{"formula": "LaCuOSe", "sg": "P4/nmm", "case": "(100) surface, 8.0 Å film", "xc": "revTPSS", "remark": "doubtful: it includes the strain energy of another functional's geometry", "specific surface energy [J/m²]": 0.75}
{"formula": "beta-V2O5", "case": "2D sheet, 2L", "xc": "rev-vdW-DF2", "electron affinity χ [eV]": 7.52, "measured": "V2O5 (Pmmn): electron affinity 6.46 eV"}
{"formula": "W2SSe3", "sg": "Pmc2_1", "case": "2D sheet, 2L", "xc": "PBE+D3(BJ)", "calculated lowest direct bandgap [eV]": 1.308}
{"formula": "KMgP", "sg": "P4/nmm", "xc": "DFT (PBEsol)", "lattice parameter a [Å]": 4.418, "c-axis lattice parameter [Å]": 7.512, "measured": "a = 4.446, c = 7.544 Å"}